Computed values

When trigonal Al2InN6Y3 in P31m, no. 157 is calculated with DFT-PBEsol, the bulk modulus is 133 GPa.
We ran r²SCAN+rVV10 on tetragonal CdSe2Zn in P-4m2, no. 115 ((001)-plane biaxial strain: +3%, cell clamped out of plane) and found that its hole mass (harmonic mean over directions) is 0.241 m_e.
We ran DFT (LDA) on rhombohedral GaP in R-3m, no. 166 and found that its volume is 19.8 Å³ per atom. In experiments on GaP (F-43m), the volume is 20.24 Å³/atom (diffraction).
We ran PET-MAD-S 1.6 (machine-learned potential) on LiPbN in P42/mmc (at 6 GPa) and found that its lowest optical phonon at the zone centre (negative if imaginary) is -173.6 cm⁻¹.